Calculated properties

## WS2, sheet, +4.5% uniaxial strain along a shortest lattice vector
PBE results
remark: without LO-TO splitting
highest Γ-point phonon frequency: 418 1/cm

## zinc-blende Si$_{0.5}$Ge$_{0.5}$
HSE06 results
computed direct band gap: 2.573 eV

## ordered BiOCl$_{0.75}$Br$_{0.25}$ (space group Amm2), +3% (001) biaxial strain, out-of-plane dimension fixed
PBE+D3(BJ) results
elastic strain energy: 18.45 meV/atom
mean in-plane stress σ$_{∥}$ (positive = tensile): 4.982 GPa

## Sc2O2Te (space group I4/mmm), +1% uniaxial strain along [001]
PBE results
remark: doubtful: the gap is so narrow that the bands may be crossed or inverted
computed direct band gap: 1.670 eV

## PbNbO3 (space group Pm-3m), -3.6% biaxial strain in the (001) plane
PBEsol results
atomic volume: 12.6 Å³ per atom

## Gd2Ni3Ge5 (space group Ibam)
PBE+U results
atomic volume: 16.9 Å³ per atom

## LaHfNO$_{2}$ (space group Pmma)
r²SCAN results
atomic volume: 14.0 Å³ per atom

## defect chalcopyrite CdAl$_{2}$Te$_{4}$, uniaxial strain ∥ [100]: -1%
PBE results
c: 11.99 Å
ρ$_{calc}$: 4.788 g/cc
average nearest-neighbor distance: 2.689 Å
min. Cd–1NN distance: 2.870 Å
longest Cd–X distance (X = first-shell neighbor): 2.870 Å
avg. transverse strain ε$_{T}$: 0.293 %
measured: unstrained CdAl2Te4 (defect chalcopyrite (uncertain), I-4): a = 6.011, c = 12.21 Å (298 K); unstrained CdAl2Te4 (defect chalcopyrite, I-4): density 5.1 g/cm³ (structure uncertain)

## RuPtIr4Si6 (space group I-42m)
PBEsol results
electronic density of states near the Fermi level (within about 0.4 eV): 0.537 states/eV per atom

## TiFePdSi2 (space group I-4m2)
PBEsol results
remark: doubtful: it includes the strain energy of another functional's geometry
formation energy per atom: -0.52 eV per atom

## Ba2BiTaO6 (space group Pmm2), on the lattice of Pb2BiTaO6
PBEsol results
computed direct band gap: 2.049 eV
measured: Ba2BiTaO6 (R-3): band gap 3.2 eV (film, 40 nm, optical absorption)

## tantalum iridium sulfide (TaIrS$_{4}$) (space group P2/m)
LDA results
electronic density of states near the Fermi level (within about 0.2 eV): 0.257 states/eV per atom